Calculated properties

rock-salt MgSe (space group Fm-3m) (-1.5% uniaxial strain along [111]) was studied in DFT-PBEsol, where its energy relative to the unstrained cell equals 1.549 meV/atom and its uniaxial stress, positive in tension equals -1.593 GPa.

potassium nickel selenide (KNi$_2$Se$_2$) (space group I4/mmm) (under 4 GPa pressure) was studied in DFT-r2SCAN, where its volume equals 18.5 Å³/atom. Experimentally, KNi2Se2 (I4/mmm) at ambient pressure has a volume of 20.49 Å³/atom (300 K, diffraction).

ZrTiNi$_6$ intermetallic (space group Cmmm) was studied in DFT-HSE06 (remark: without LO-TO splitting), where its highest zone-center phonon equals 257 cm-1.

InGa$_5$Bi$_6$ intermetallic (space group P3m1) (-2% (0001) biaxial strain) was studied in DFT-PBEsol (remark: without LO-TO splitting), where its highest zone-center phonon equals 182 cm-1.

barium indium oxide (BaIn$_2$O$_4$) (space group Fd-3m) (under 1.5 GPa pressure) was studied in DSH, where its calculated band gap equals 4.35 eV. Measurements on BaIn2O4 (monoclinic, P21/c) at ambient pressure find a band gap of 2.8 eV (powder, diffuse reflectance).

Within DFT-PBEsol, magnesium mercury sulfide (Mg$_3$HgS$_4$) (space group P-43m) (+2% (110) biaxial strain) is found to have a lowest optical phonon at the zone centre (negative if imaginary) of 55.22 cm⁻¹, a mean electronic relative permittivity of 5.158 and a long-wavelength refractive index (mean over directions) of 2.271.

Ga$_3$Al$_2$NSb$_4$ (space group R3m) was studied in DFT-HSE06, where its calculated band gap equals 0.00 eV.

CaGa2SiP3N (space group Cm) was studied in DFT-r2SCAN (remark: doubtful), where its mean electronic relative permittivity equals 9.527 and its long-wavelength refractive index (mean over directions) equals 3.087.

Within r²SCAN-L, tungsten tantalum carbide (W$_3$Ta$_2$C$_5$) (space group P-6m2) is found to have a density of states within about 0.2 eV of the Fermi level of 0.444 states/eV per atom.

Within PET-MAD-S 1.6 (machine-learned potential), ScIrPtSn (space group I-4m2) is found to have a volume of 16.9 Å³/atom.

Within r²SCAN+D3(BJ), tin titanium selenide (Sn$_2$TiSe$_6$) (space group C2/m) is found to have a mean distance from Sn to its 6 nearest neighbours of 2.696 Å.

TaSbV$_2$O$_{10}$ (space group Amm2) was studied in evGW0@r²SCAN, where its calculated smallest direct gap equals 3.976 eV.